* Pb2HgZnS4 (space group #156): r2SCAN meta-GGA (remark: without LO-TO splitting) highest phonon wavenumber at q = 0 (without LO–TO splitting) 304 cm⁻¹
* SrNi2Al (space group #166): HSE12 (remark: without LO-TO splitting) highest phonon wavenumber at q = 0 (without LO–TO splitting) 333 cm⁻¹
* V4MoAl (space group #123), at 6 GPa: r2SCAN meta-GGA (remark: without LO-TO splitting) highest phonon wavenumber at q = 0 (without LO–TO splitting) 368 cm⁻¹
* HfSn3O8 (space group #10): r2SCAN meta-GGA (remark: without LO-TO splitting) highest phonon wavenumber at q = 0 (without LO–TO splitting) 778 cm⁻¹
* 1T-vanadium disulfide, applied [11-20]–[0001] shear of +3.38%: rVV10 (remark: without LO-TO splitting) highest phonon wavenumber at q = 0 (without LO–TO splitting) 397 cm⁻¹ [experiment: unstrained VS2 (P-3m1): highest zone-centre phonon 390 cm⁻¹ (powder, 5 K, far-infrared absorption in a CsI pellet)]
* Sc4AgAl3 (space group #47): PET-OMAD-S (machine-learned potential) (remark: without LO-TO splitting) highest phonon wavenumber at q = 0 (without LO–TO splitting) 328 cm⁻¹
* BaB2GeO6 (space group #148): DFT (PBEsol) (remark: without LO-TO splitting) highest phonon wavenumber at q = 0 (without LO–TO splitting) 1222 cm⁻¹
* TaPt (space group #51): HISS (remark: without LO-TO splitting) highest phonon wavenumber at q = 0 (without LO–TO splitting) 184 cm⁻¹
* potassium chloride (space group #194): DFT-LDA (remark: without LO-TO splitting) highest phonon wavenumber at q = 0 (without LO–TO splitting) 181 cm⁻¹ [experiment: KCl (Fm-3m): highest zone-centre phonon 145.4 cm⁻¹]
* tetradymite-type Sb2SeTe2: DFT-LDA (remark: without LO-TO splitting) highest phonon wavenumber at q = 0 (without LO–TO splitting) 180 cm⁻¹ [experiment: highest zone-centre phonon 168 cm⁻¹ (rhombohedral tetradymite-type, 300 K, polarised micro-Raman)]
* AcSBr (space group #129), +2.4% [001] uniaxial strain, lateral dimensions fixed: DFT (PBEsol) (remark: without LO-TO splitting) highest phonon wavenumber at q = 0 (without LO–TO splitting) 248 cm⁻¹
* Au2CuSn (space group Pm): DFT (PBEsol) (remark: without LO-TO splitting) highest phonon wavenumber at q = 0 (without LO–TO splitting) 197 cm⁻¹
* MnFeB2 (space group Amm2), +4.5% biaxial strain in the (001) plane: r2SCAN meta-GGA (remark: without LO-TO splitting) highest phonon wavenumber at q = 0 (without LO–TO splitting) 694 cm⁻¹
* Bi4Se3 (space group R-3m): r2SCAN+D3(BJ) (remark: without LO-TO splitting) highest phonon wavenumber at q = 0 (without LO–TO splitting) 170 cm⁻¹
* L10 AuCu (space group #123): EAM (force field) (remark: without LO-TO splitting) highest phonon wavenumber at q = 0 (without LO–TO splitting) 214 cm⁻¹
* Pd3Au (space group #139), at 8 GPa: HISS (remark: doubtful: it relaxed to a cell whose proportions differ from the given one's by over 8%; without LO-TO splitting) highest phonon wavenumber at q = 0 (without LO–TO splitting) 218 cm⁻¹
* SnGe3S2Se2 (space group #160), at 3 GPa: PET-OMAD-S (machine-learned potential) (remark: without LO-TO splitting) highest phonon wavenumber at q = 0 (without LO–TO splitting) 250 cm⁻¹
* In3Ga2P2Sb3 (space group #160), at the lattice parameters of In3Al2P2Sb3: MACE-MPA-0+D3(BJ) (machine-learned potential) (remark: without LO-TO splitting) highest phonon wavenumber at q = 0 (without LO–TO splitting) 332 cm⁻¹
* Hg5S2Se3 (space group #44): DFT (PBEsol) (remark: without LO-TO splitting) highest phonon wavenumber at q = 0 (without LO–TO splitting) 264 cm⁻¹
* Na3AuTe2 (space group #167): r2SCAN+D4 (remark: without LO-TO splitting) highest phonon wavenumber at q = 0 (without LO–TO splitting) 200 cm⁻¹
* Al6P5Sb (space group P3m1): PET-OMat-S (machine-learned potential) (remark: without LO-TO splitting) highest phonon wavenumber at q = 0 (without LO–TO splitting) 449 cm⁻¹
* Cu3Zr2TiN6 (space group #12): DFT (PBEsol) (remark: without LO-TO splitting) highest phonon wavenumber at q = 0 (without LO–TO splitting) 662 cm⁻¹
* Rh2MnAl (space group P4/mmm): MACE-MPA-0 (machine-learned potential) (remark: without LO-TO splitting) highest phonon wavenumber at q = 0 (without LO–TO splitting) 297 cm⁻¹
* tantalum diselenide (space group #166): rev-vdW-DF2 (remark: without LO-TO splitting) highest phonon wavenumber at q = 0 (without LO–TO splitting) 261 cm⁻¹